Computed values

Q: What does DFT-HSE06 give for Na3ScI2Br4 in C2/c, #15?
A: The calculated minimum direct band gap is 3.99 eV.

Q: What does DFT-r2SCAN give for Mn2Fe2Ir4B in P4/mmm?
A: The max. atomic moment is 3.25 μ_B, the saturation magnetization is 0.00 T, the abs(P(EF)) is 0.0 % and the energetic preference for ferromagnetism over the lowest-lying alternative ordering is -93 meV per magnetic atom.

Task: estimate the DFT-PBE result for AgPbF8 in P21/c.
Answer: density 4.31 g/cm³, formation energy with respect to competing phases 21 meV/atom, atomisation energy per atom 2.78 eV/atom and DOS at the Fermi level 0.53 per eV per atom

Task: estimate the DFT-r2SCAN result for NaCuSe in P4/nmm, #129.
Answer: formation energy from the elements -0.7 eV/atom

Q: What does r2SCAN+U give for FeVO3 in R32, #155?
A: The density is 5.05 g/cm³ and the formation energy with respect to competing phases is 26 meV/atom.

Task: estimate the r2SCAN+rVV10 result for LiNiF3 in R-3.
Answer: cell volume per atom 10 Å³/atom

Q: What does DFT-r2SCAN give for K4As4O9 in Pm, #6?
A: The cell volume per atom is 18 Å³/atom.

Q: What does r2SCAN+rVV10 give for pharmacolite (CaHAsO4·2H2O)?
A: The net magnetization is 0.0 μB per atom.

Q: What does DFT-HSE06 give for xenotime-type LuPO4?
A: The net magnetization is 0.0 μB per atom.

Task: estimate the DFT-HSE06 result for Nd2CrN2S in Pmmn (remark: 4f levels left out).
Answer: calculated band-gap energy 0.6 eV

Q: What does DFT-r2SCAN give for W4CoC2P2 in P-4m2, #115?
A: The cell volume per atom is 12 Å³/atom.

Q: What does DFT-r2SCAN give for YCo2Ni3Si3 in Cmcm?
A: The density is 6.42 g/cm³, the formation energy with respect to competing phases is 43 meV/atom, the atomisation energy per atom is 5.21 eV/atom and the DOS at the Fermi level is 0.43 per eV per atom.

Q: What does HSE06+D3 give for Mg2TeSe in Cmmm, #65?
A: The cell volume per atom is 30 Å³/atom.

Task: estimate the r2SCAN+rVV10 result for InCr2VS6 in R-3, #148.
Answer: max. atomic moment 2.79 μ_B, saturation magnetization 0.50 T and energetic preference for ferromagnetism over the lowest-lying alternative ordering 3 meV per magnetic atom

Q: What does r2SCAN+U fit to orders, mean field give for MnTi3O6 in P1, #1 (transition: Curie)?
A: The MFA Curie temperature from a fit to different magnetic orderings is 182 K.

Task: estimate the r2SCAN+rVV10 result for CoCl2 in Pnnm, #58.
Answer: calculated band-gap energy 1.3 eV
Measurements on CoCl2 (R-3m) find an optical gap of 3.35 eV (single crystal, charge-transfer absorption edge).

Q: What does r2SCAN linear response give for La3DyFe4O12 in Pm?
A: The linear-response magnon bandwidth W is 102 meV, the Weiss temperature from linear-response exchange parameters is -812 K and the spin-wave speed c from linear-response exchange parameters is 35.6 km s⁻¹.

Q: What does r2SCAN+U give for K2Fe6O9 in C2, #5?
A: The cell volume per atom is 15 Å³/atom.

Q: What does DFT-r2SCAN give for Be3N2 in Pn-3m, #224?
A: The formation energy from the elements is -0.9 eV/atom.
When Be3N2 (Ia-3) is measured, the formation enthalpy is -134.5 kcal/mol (298 K).

Task: estimate the r2SCAN+D4 result for LuI3 in R-3, #148.
Answer: formation energy from the elements -1.6 eV/atom
Experiment gives it a formation enthalpy of -133.2 kcal/mol (hexagonal).

Q: What does r2SCAN+rVV10 give for Tl2Co2Te2Cl in Cmmm?
A: The density is 7.75 g/cm³, the formation energy with respect to competing phases is 105 meV/atom and the atomisation energy per atom is 3.38 eV/atom.

Task: estimate the r2SCAN+U result for FeCl2F in C2/c.
Answer: max. atomic moment 3.86 μ_B, saturation magnetization 0.00 T and energetic preference for ferromagnetism over the lowest-lying alternative ordering -160 meV per magnetic atom

Task: estimate the DFT-PBE result for MnAlSi in P4mm, #99.
Answer: max. atomic moment 0.12 μ_B, saturation magnetization 0.01 T, abs(P(EF)) 67 % and energetic preference for ferromagnetism over the lowest-lying alternative ordering 1 meV per magnetic atom

Q: What does HSEsol give for Cs2PdBrCl4 in P4/mmm, #123?
A: The net magnetization is 0.1 μB per atom.

Task: estimate the DFT-HSE06 result for KCu2TaSe4 in Ama2, #40.
Answer: calculated band-gap energy 2.6 eV

Task: estimate the DFT-PBE result for MgCuBe in Imma, #74.
Answer: formation energy from the elements -0.1 eV/atom

Task: estimate the DFT-r2SCAN result for α-PtO2 in P-3m1.
Answer: formation energy from the elements -0.6 eV/atom
Measurements on PtO2 (phase not stated) find a formation enthalpy of -133.98 kJ/mol (298 K).

Task: estimate the DFT-r2SCAN result for NaMgPS4 in I-4, #82.
Answer: cell volume per atom 22 Å³/atom

Q: What does r2SCAN+rVV10 give for CsSrI3 in P63/mmc?
A: The density is 4.67 g/cm³ and the atomisation energy per atom is 3.22 eV/atom.
When CsSrI3 (Cmcm) is measured, the density is 4.25 g/cm³ (single crystal, Eu-doped).

Q: What does r2SCAN+rVV10 give for Cs2MgNiH6 in I4/mmm, #139?
A: The net magnetization is 0.0 μB per atom.

Task: estimate the DFT-r2SCAN result for BaBi3O4Te2 in Amm2.
Answer: formation energy from the elements -1.3 eV/atom

Q: What does r2SCAN+U+rVV10 give for SrCoI4 in I41/a, #88?
A: The density is 4.83 g/cm³ and the formation energy with respect to competing phases is 35 meV/atom.